Within GGA-PBE, cubic BaSnO₃ (No. 221) (at 20 GPa) is found to have a bulk modulus K of 229 GPa. In experiments on BaSnO3 (Pm-3m) at ambient pressure, the bulk modulus is 145.8 GPa (polycrystal, 95% dense, ultrasonic pulse-echo).

Cd₂SSe (No. 187) was studied in GGA-PBEsol, where its bulk modulus K equals 76 GPa.

Within GGA-PBEsol, WTaCSi (No. 25) is found to have a bulk modulus K of 246 GPa.

NbTaMo2 (Cmmm) was studied in PET-OMat-S (machine-learned potential), where its bulk modulus K equals 215 GPa.

hexagonal VB₂ (at 5 GPa) was studied in GGA-PBEsol, where its bulk modulus K equals 319 GPa. As measured, VB2 (P6/mmm) at ambient pressure has a bulk modulus of 322 GPa.

Ru₂GeSi (No. 123) was studied in GGA-PBE, where its bulk modulus K equals 227 GPa.

wolframite-type ScTaO₄ was studied in PET-OMAD-S (machine-learned potential), where its bulk modulus K equals 176 GPa.

Within GGA-PBEsol, AlB2-type HfB₂ is found to have a bulk modulus K of 264 GPa. As measured, it has a bulk modulus of 222 GPa.

Within GGA-PBEsol, Cu is found to have a bulk modulus K of 166 GPa. In experiments on Cu (Fm-3m), the bulk modulus is 137 GPa (300 K).

Within PET-OMAD-S (machine-learned potential), W₂RuPt (No. 25) is found to have a bulk modulus K of 304 GPa.

Within GGA-PBEsol, NiCu₂Al (No. 216) is found to have a bulk modulus K of 169 GPa.

ullmannite NiSbS was studied in GGA-PBEsol, where its bulk modulus K equals 115 GPa.

Within GGA-PBEsol, Ag is found to have a bulk modulus K of 120 GPa. In experiments on it, the bulk modulus is 100 GPa (fcc).

Ga2AlBN4 (P-42m) (+2.25% biaxial strain in the (001) plane) was studied in GGA-PBEsol, where its bulk modulus K equals 206 GPa.

Within MACE-MPA-0 (machine-learned potential), V2TaNbC4 (P4/mmm) is found to have a bulk modulus K of 317 GPa.

Within PET-OMAD-S (machine-learned potential), C14 SrMg₂ is found to have a bulk modulus K of 24 GPa.